Computed values

Task: estimate the rev-vdW-DF2 result for Na₂PdI₂Br₄ (space group I4/mmm).
Answer: volume per atom 32 A^3/atom

Task: estimate the rev-vdW-DF2 result for a free-standing 2D crystal of 2H-WTe₂ (2 layers thick).
Answer: E_vac − E_CBM 3.8 eV

Task: estimate the PBE0@PBE result for the (010) surface of Al2PAs (space group Cm) (17.9 Å film).
Answer: E_vac − E_CBM 3.9 eV

Task: estimate the WC result for TaVC (space group P3m1).
Answer: electronic DOS in a window of about ±0.2 eV centered on the Fermi energy 0.377 states/eV per atom

Task: estimate the GGA-PBE result for the (001) surface of rock salt HfN (11.3 Å thick film).
Answer: mean nearest-neighbour (NN) spacing 2.231 Å, z_max − z_min of the slab's atomic positions 9.255 Å and shortest nearest-neighbor distance 2.165 Å

Task: estimate the GGA-PBEsol result for a (110) film of FeCo (about 8 Å thick).
Answer: lattice parameter along the a axis 2.799 Å, lattice parameter b 3.958 Å, mean nearest-neighbour (NN) spacing 2.380 Å and vertical distance between the top and bottom atoms 5.989 Å

Q: What does PET-MAD-S 1.6 (machine-learned potential) give for PbSiGe₂ (space group R3m)?
A: The volume per atom is 26 A^3/atom.

Q: What does PBEsol+D3 give for the (11-20) surface of CaAl₂Si₂ (space group P-3m1) (8.3 Å thick film)?
A: The IP is 3.9 eV.

Q: What does PET-MAD-S 1.6 (machine-learned potential) give for In₃PSb₂ (space group P3m1)?
A: The Voigt–Reuss–Hill shear modulus is 22.11 GPa, the modulus of elasticity (Hill average) is 57.54 GPa, the C11 is 80.87 GPa, the C12 is 31.81 GPa, the C13 is 29.43 GPa and the C33 is 91.71 GPa.

Task: estimate the GGA-PBEsol result for a neutral lithium monovacancy (V_{Li}) in LiF (space group Fm-3m) (54-atom simulation cell).
Answer: mean outward NN displacement Δr around the defect 0.101 Å and largest host-atom relaxation distance 0.102 Å

Q: What does GGA-PBE give for the (11-20) surface of Cd₂Hg₂S₃Se (space group P3m1) (4.3 Å thick film)?
A: The calculated Eg is 1.8 eV.

Task: estimate the r²SCAN result for the (11-20) surface of In2GaAl2P5 (space group R3m) (8.0 Å film).
Answer: calculated Eg 1.7 eV

Q: What does PET-MAD-S 1.6 (machine-learned potential) give for the (11-20) surface of CdZnTe2 (space group R3m) (6.6 Å film)?
A: The surface energy γ is 0.3 J/m^2.

Q: What does GGA-PBEsol give for a sheet of HfSeTe (space group P3m1) (1 layer)?
A: The vacuum work function is 4.8 eV.

Q: What does r²SCAN give for substitutional vanadium in body-centered cubic Mo (substitution level 1/32)?
A: The ΔE_sub is -0.5 eV.

Task: estimate the vdW-DF result for Sr₂ZrNbO₆ (space group Fm-3m).
Answer: electronic DOS in a window of about ±0.4 eV centered on the Fermi energy 0.210 states/eV per atom

Task: estimate the GGA-PBEsol result for a neutral hafnium monovacancy (V_{Hf}) in Hf₂Ge (space group I4/mcm) (24-atom simulation cell).
Answer: mean outward NN displacement Δr around the defect -0.005 Å and largest host-atom relaxation distance 0.173 Å

Task: estimate the GGA-PBEsol result for NaLi3InVO6 (space group P1) (remark: doubtful).
Answer: harmonic average of the effective mass of holes over crystal directions 4.648 m_0

Q: What does HSEsol give for an iodine substitutional on tellurium (I_{Te}) (next to 3 Be and 1 Cd) in BeCd₂Te₃ (space group P3m1) (substitution level 1/12) (remark: doubtful)?
A: The total spin moment per cell is 0.500 μ_B and the maximum spin magnetic moment on a single atom is 0.078 μ_B.

Q: What does MACE-MPA-0 (machine-learned potential) give for a tin substitutional on titanium (Sn_{Ti}) in beta-TiBr₃ (substitution level 1/6) (remark: doubtful: it includes the strain energy of another functional's geometry)?
A: The ΔE_sub is 1.9 eV.

Q: What does MS2 give for the (100) surface of CoPtGeSi (space group P2₁) (4.8 Å thick film)?
A: The vacuum work function is 4.8 eV.

Task: estimate the GGA-PBE result for the (11-20) surface of HgMgSeTe (space group R3m) (9.0 Å thick film).
Answer: surface energy γ 0.2 J/m^2

Q: What does LDA give for a free-standing 2D crystal of FeSe (space group P4/nmm) (3 layers thick) (remark: doubtful)?
A: The vacuum work function is 4.6 eV.
Experiment gives FeSe (P4/nmm) a work function of 5.05 eV (on the (001) face, by laser photoemission, on a cleaved crystal).

Task: estimate the rev-vdW-DF2 result for 3R-MoSe₂.
Answer: electron band mass 0.57 m_0
As measured, MoSe2 (1H monolayer, P63/mmc) has an electron mass of 0.8 m_e (monolayer, temperature dependence of Shubnikov-de Haas oscillation amplitude).

Q: What does rev-vdW-DF2 give for a free-standing 2D crystal of CdI2-type PtSe₂ (2 layers thick)?
A: The IP is 4.9 eV.

Q: What does GGA-PBEsol give for the (001) surface of SiS₂ (space group Pa-3) (5.7 Å thick film) (remark: doubtful: the cells may differ in a second way, such as a distortion that only some of them made, so their differences needn't come from the stated change)?
A: The surface energy γ is -0.4 J/m^2.

Q: What does r²SCAN give for Cd2SSe (space group R3m)?
A: The lattice parameter along the a axis is 4.248 Å and the cell length c is 41.68 Å.

Q: What does RPBE give for a neutral hydrogen interstitial (Hᵢ) in NiS (space group P4₂/mmc) (32-atom cell, S-rich growth conditions) (remark: doubtful: it includes the strain energy of another functional's geometry)?
A: The defect formation enthalpy ΔHf is -0.2 eV.

Task: estimate the HSEsol result for YAlO₃ (space group R-3c).
Answer: calculated minimum vertical band gap 6.725 eV

Q: What does r²SCAN give for the (001) surface of orthorhombic NaBF₄ (13.8 Å thick film)?
A: The calculated minimum vertical band gap is 9.183 eV.

Q: What does HSE06@PBE give for a free-standing 2D crystal of LiAgReI₆ (space group R3) (1-layer)?
A: The maximum spin magnetic moment on a single atom is 2.109 μ_B.

Task: estimate the GGA-PBEsol result for the (010) surface of Ge₂SiN₄ (space group P2₁/m) (6.0 Å thick film).
Answer: surface energy γ 2.3 J/m^2